First-principles data

In2Ga2P2SbAs in P1; DFT-LDA (remark: doubtful: it includes the strain energy of another functional's geometry); ΔE_f: -0.20 eV/atom
SrFe2HfO6 in R3; MACE-MPA-0 (machine-learned potential); Voigt–Reuss–Hill shear modulus: 56.09 GPa; VRH-averaged elastic modulus E: 148.2 GPa; elastic modulus C11: 252.0 GPa; elastic modulus C12: 120.9 GPa; elastic modulus C13: 84.86 GPa; elastic modulus C33: 183.6 GPa
Pb3Si7 in I-4m2; LAK (remark: doubtful: it includes the strain energy of another functional's geometry); ΔE_f: 0.21 eV/atom
YScGaN3 in P3m1; PET-OMAD-S (machine-learned potential); ΔE_f: -1.31 eV/atom
CoRu2Si6 in P-3m1; PET-OMat-S (machine-learned potential); B_0: 163 GPa
Mo4SSe7 in P3m1, (0001) plane strained biaxially by -1.5%, remaining dimensions unchanged; DFT-LDA; electron band mass: 0.52 m_0
rock-salt GaN, -4.5% (001) biaxial strain; HSE06@PBE; calculated E_g^dir: 3.562 eV; vs measured: unstrained GaN (wurtzite, P63mc): band gap 3.4 eV (optical)
SrCaSbI in Pmmm; DFT-LDA (remark: without LO-TO splitting); highest-frequency Γ mode without LO–TO splitting: 176 1/cm
SiSe2 in P-3m1; r2SCAN+D3(BJ); ΔE_f: -0.39 eV/atom; vs measured: SiSe2 (Ibam): formation enthalpy -180 kJ/mol (298 K, thermochemical tables)
WCrO6 in P4/mmm, -1% biaxial strain in the (001) plane; DFT (PBE); half-trace of the in-plane stress tensor (compression negative): -6.019 GPa
HfCrCSi in R3m, pressure: 6 GPa; DFT (PBE); a-axis length: 3.087 Å; volumetric mass density: 8.770 g/cm3; nearest-neighbor distance averaged over all atoms: 2.184 Å; mean Hf-site bond distance (CN = 3): 2.220 Å
CoPt2NiSi4 in Pm, in the unit cell of CoPt2PdSi4; r2SCAN meta-GGA; DOS within ~0.2 eV of E_F: 0.297 states/eV per atom